r2SCAN+DMFT at 600 K with a fixed double counting, paramagnetic run on MnP2 in Pnnm, double counting: fixed, bands: r2scan, kelvin: 600 finished: energy gap from paramagnetic DMFT = 0.0 eV, largest long-time local moment (z component, paramagnetic DMFT) = 0.95 μ_B, largest equal-time local moment ⟨m_z²⟩^(1/2) from dynamical mean-field theory (DMFT) = 1.99 μ_B
r²SCAN run on potassium sodium boride (K2Na3B3) in P-4m2 finished: formation enthalpy = -0.01 eV/atom
r²SCAN run on scandium tin boride (Sc3Sn4B) in P-1 finished: formation enthalpy = -0.55 eV/atom
r²SCAN run on LaGa3O6 in Pbca finished: V/N = 12.2 Å3/atom
r²SCAN run on CaCuMgSe4V in P1 (remark: the magnetic order is undecided) finished: site magnetic moment (max.) = 1.91 μ_B, magnetization = 0.14 T, energy of the lowest non-ferromagnetic order relative to the ferromagnetic state = 0.0 meV per magnetic atom
GGA-PBEsol run on samarium molybdenum ruthenium silicide (SmMoRuSi2) in I-4m2, (116) slab finished: surface energy per unit area = 1.79 J/m²
r²SCAN run on GeHf2O6 in C2/c finished: magnetic moment = 0.00 μB/atom
HSE run on alpha-NbO2 in I41/a finished: theoretical lowest direct bandgap = 1.60 eV, ρ_calc = 5.94 g/cc, energy relative to competing phases = -11 meV/atom; vs lab value: density = 5.9 g/cm³ (X-ray)
r2SCAN+U run on cobalt carbonate in R-3c finished: bulk modulus = 134 GPa; vs lab value: bulk modulus = 125 GPa (calcite structure, powder, 300 K, high-pressure energy-dispersive XRD)
r²SCAN run on V4CrRh intermetallic in P3m1 finished: magnetic moment = 0.08 μB/atom
r²SCAN run on indium zirconium tantalum nitride (InZrTaN4) in R3m finished: theoretical band gap = 0.00 eV
r²SCAN run on strontium aluminum iridium sulfide (Sr2AlIrS5) in P2_1/c finished: ρ_calc = 4.26 g/cc, energy relative to competing phases = 80 meV/atom, cohesion energy = 4.77 eV/atom
HSE run on aluminum nitride in Fd-3 finished: theoretical lowest direct bandgap = 4.17 eV; vs lab value: AlN (F-43m): smallest direct gap = 5.93 eV (film, spectroscopic ellipsometry)
OFR2 run on VWFe6 intermetallic in Amm2 finished: theoretical band gap = 0.00 eV
r2SCAN+U+rVV10 run on vanadium tungsten oxide (V2WO7) in P2_1 (remark: the magnetic order is undecided) finished: site magnetic moment (max.) = 0.79 μ_B, magnetization = 0.06 T, energy of the lowest non-ferromagnetic order relative to the ferromagnetic state = -1 meV per magnetic atom
r²SCAN run on GaTiN2 in Amm2 finished: V/N = 10.5 Å3/atom
HSE06+D3 run on Cl4OV2 in P-1 finished: formation enthalpy = -1.88 eV/atom
r²SCAN run on Mg2NiSn in P63/mmc finished: formation enthalpy = -0.22 eV/atom
GGA-PBEsol run on Ti2Co3CuGa2 intermetallic in Pn-3m finished: site magnetic moment (max.) = 0.52 μ_B, magnetization = 0.15 T, magnitude of the spin polarization at the Fermi level = 30 %, energy of the lowest non-ferromagnetic order relative to the ferromagnetic state = 10 meV per magnetic atom
HSE run on manganese palladium fluoride (Mn3PdF8) in R-3 finished: theoretical band gap = 2.73 eV
r²SCAN run on Y2Fe5Co12 intermetallic in R-3m finished: site magnetic moment (max.) = 2.89 μ_B, magnetization = 1.57 T, magnitude of the spin polarization at the Fermi level = 62 %, energy of the lowest non-ferromagnetic order relative to the ferromagnetic state = 122 meV per magnetic atom
r²SCAN run on silver bismuth tin oxide (Ag2BiSnO6) in C2 finished: V/N = 15.0 Å3/atom
HSE run on AlPO4 in P21/c finished: theoretical lowest direct bandgap = 7.64 eV
r2SCAN+rVV10 run on NbOScSe3 in C2/m finished: formation enthalpy = -1.69 eV/atom
r²SCAN run on manganese niobium oxide (MnNb15O11) in P4/mmm finished: site magnetic moment (max.) = 3.38 μ_B, magnetization = 0.00 T, magnitude of the spin polarization at the Fermi level = 0.00 %, energy of the lowest non-ferromagnetic order relative to the ferromagnetic state = -31 meV per magnetic atom
r2SCAN+rVV10 run on Re2RuZn2P3 in Pnma finished: formation enthalpy = -0.26 eV/atom
r²SCAN run on iron vanadium oxide (FeV2O4) in I4_1/amd finished: formation enthalpy = -2.31 eV/atom
r²SCAN run on Ge2O6Ta in R-3 finished: formation enthalpy = -2.18 eV/atom
r²SCAN run on NO2Ta2 in P3 finished: V/N = 11.5 Å3/atom
r2SCANh run on cubic calcium titanate in Pm-3m finished: V/N = 11.3 Å3/atom; vs lab value: CaTiO3 (Pnma): volume = 11.18 Å³/atom (diffraction)
r2SCAN+U run on Cu2SeO6 in P-1 finished: magnetic moment = 0.11 μB/atom
the study of doping limits (r2SCAN, against HSE06's band edges) run on copper indium gallium sulfide (Cu2InGaS4) in I-4 finished: lowest Fermi level attainable by p-type doping, referenced to the VBM = -0.18 eV, EC − EF at the n-type doping limit = 0.20 eV